WC gives Ga6NP4As (space group P3m1) a computed band gap of 0.00 eV. HSEsol gives tetragonal As$_4$BeMgSi$_2$ (space group #82) a computed band gap of 1.73 eV. HSE gives IrSb2 (space group Fm-3m) a computed band gap of 0.00 eV. Experiment gives IrSb2 (P21/c) a band gap of 0.98 eV (polycrystal, from high-temperature transport measurements). DFT-LDA predicts that hexagonal AuAg$_3$ intermetallic (space group #194) has a computed band gap of 0.00 eV.